Computed values

r2SCAN gives Fe2Co2NiAl intermetallic (space group P-3m1) an atomic volume of 12 Å^3/atom.
r2SCAN gives the copper cadmium germanide Cu7Cd4Ge (space group P-1) an atomic volume of 15 Å^3/atom.
r2SCAN gives the sodium gallium telluride NaGaTe2 (space group I4/mcm) an atomic volume of 29 Å^3/atom.
Experiment gives La2O3 (Ia-3) a volume of 18.62 Å³/atom (diffraction). r2SCAN predicts that the lanthanum oxide La2O3 (space group R-3) has an atomic volume of 18 Å^3/atom.